Crystal; Space group; System; Functional; Remark; Result; observed
YAlO3; R-3c; -; r2SCAN; -; formation energy -3.7 eV per atom; YAlO3 (perovskite, Pnma): formation enthalpy -1813.4 kJ/mol (298 K)
Hf3ZrS6Se2; Cm; neutral Se-on-S antisite (site 4 of 6), 24-atom cell, from the pure elements; PBE+D3(BJ); -; formation energy 0.5 eV; -
Sr2RuNbO6; I4/m, tetragonal; (100)-oriented surface, slab thickness = 11.1 Å; PBEsol; -; work function 4.0 eV; -
Hf2GeSiO8; I-4; -; MACE-MPA-0 (machine-learned potential); -; "elastic constant C44 76.57 GPa; highest zone-centre vibration of the computed cell 805.2 cm⁻¹; Poisson's ratio (Hill average) 0.311; longitudinal speed of sound in a polycrystal 6.670 km/s; transverse speed of sound in a polycrystal 3.494 km/s; elastic Debye temperature 535.5 K"; -
lithium aluminum disulfide (LiAlS2); P3m1, trigonal; neutral sulfur antisite on the lithium site (S_{Li}), 36-atom supercell, referenced to the pure elements; PBEsol; doubtful; formation energy 4.4 eV; -
RuCuAl4; I422; Ag substituting for Ru, 1 in 4; PBEsol; -; substitution energy 1.7 eV; -
Cs2InAlBrCl5; I4mm, tetragonal; -; PBEsol; -; "density 3.616 g/cm³; mean distance to the nearest neighbour 2.699 Å; lattice constant a 7.487 Å; lattice constant c 10.89 Å; mean distance from Br to its nearest neighbour 2.566 Å; mean distance from Cl to its nearest neighbour 2.327 Å"; -
Hf2CO; R-3m, rhombohedral; neutral hafnium vacancy (V_{Hf}), supercell of 28 atoms; r2SCAN; -; density of states within about 0.4 eV of the Fermi level 0.235 states/eV per atom; -
defect chalcopyrite cadmium indium telluride; -; -; PBEsol+D3(BJ); -; volume 32 Å³ per atom; volume 34.10 Å³/atom (diffraction)
ferroelectric orthorhombic hafnium(IV) oxide; -; (100)-oriented surface, slab thickness = 5.2 Å; HSE06@PBE; -; calculated band gap 5.9 eV; bulk HfO2 (phase not stated): band gap 5.6 eV
Ti2CN; R-3m, rhombohedral; (11-20)-oriented surface, slab thickness = 6.0 Å; LDA; -; work function 4.1 eV; -
zinc-blende mercury(II) sulfide; -; (110)-oriented surface, slab thickness = 16.7 Å; Stillinger-Weber (force field); -; surface energy 0.7 J/m²; -
Sn4Pt4S8Te3Se5; Cm, monoclinic; -; PBE+D3(BJ); -; formation energy -0.3 eV per atom; -
Al5GaN6; P31m, trigonal; -; r²SCAN+D4; -; calculated smallest direct gap 4.432 eV; -
gamma-TaNO; -; -; PBEsol; -; volume 13 Å³ per atom; volume 13.51 Å³/atom (diffraction)
ordered In0.5Ga0.5N; -; (11-20) slab, roughly 8 angstroms thick, using the ordered phase's crystallographic axes; PBEsol; -; calculated smallest direct gap 0.757 eV; -
HfZr2TiO8; I-42m, tetragonal; -; PW91; doubtful: it includes the strain energy of another functional's geometry; formation energy -3.4 eV per atom; -
Mg3Zn5O8; P3m1; neutral O vacancy (site 7 of 8), 48-atom cell, from the pure elements; PBEsol; -; formation energy 3.8 eV; -
Ga2S2Te; I4_1md, tetragonal; zinc-for-gallium substitution (Zn_{Ga}), with 25% zinc; PBEsol; -; "lattice constant a 7.015 Å; lattice constant c 10.27 Å; mean distance from the doped site to its 4 nearest neighbours 2.407 Å; change in volume per atom -0.796 %"; -
alpha-platinic oxide; P-3m1, trigonal; -; HSE03; -; calculated smallest direct gap 3.260 eV; -
In2TaNbP4Br4; -; atomically thin sheet; PBEsol; doubtful; electron affinity 5.5 eV; -
TiMoTe4; P-6m2, hexagonal; -; optB86b-vdW; -; density of states within about 0.4 eV of the Fermi level 0.433 states/eV per atom; -
ordered NaCl0.6Br0.4; C2/m, monoclinic; (100)-oriented surface, slab thickness = 4.5 Å; HSE06@PBE; -; calculated band gap 5.8 eV; -
CdHg3I5Br3; Pmm2; -; LDA; doubtful; hole mass (harmonic mean over directions) 0.469 m_e; -
chalcopyrite NaPN2; -; (110)-oriented surface, slab thickness = 8.8 Å; r2SCAN; doubtful: it includes the strain energy of another functional's geometry; surface energy 1.6 J/m²; -
low cristobalite (silicon(IV) oxide); -; (100)-oriented surface, slab thickness = 10.1 Å; HSE06; -; electron affinity 4.2 eV; SiO2 (amorphous): electron affinity 0.9 eV (300 K, approximate)
SiSSe; P3m1, trigonal; -; PW91; -; calculated smallest direct gap 1.444 eV; -
Ga6Te4SeS; -; atomically thin sheet; r2SCAN; -; calculated band gap 2.0 eV; -
ordered Bi2S1.5Te1.5; -; phosphorus-for-sulfur substitution (P_{S}) (3-fold site) in a sheet, 1 of 6 replaced; MACE-MPA-0+D3(BJ) (machine-learned potential); -; substitution energy 1.4 eV; -
LiGaSSe; Pmn2_1, orthorhombic; lead-for-gallium substitution (Pb_{Ga}), 1 of 8 replaced; PBEsol; -; "lattice constant a 3.913 Å; lattice constant b 8.257 Å; lattice constant c 5.499 Å; mean distance from the doped site to its 4 nearest neighbours 2.791 Å; change in volume per atom 2.129 %"; -
Ge4SnSiN8; R3m; -; LDA; -; volume 10 Å³ per atom; -
BeZnSe2; R3m, rhombohedral; neutral hydrogen interstitial (H_{i}), supercell of 28 atoms; HSE06@PBE; -; "calculated widest gap near the Fermi level 1.702 eV; calculated gap between filled and empty levels 1.463 eV; net spin moment of the cell 1 μB; largest spin moment on one atom 0.155 μB"; -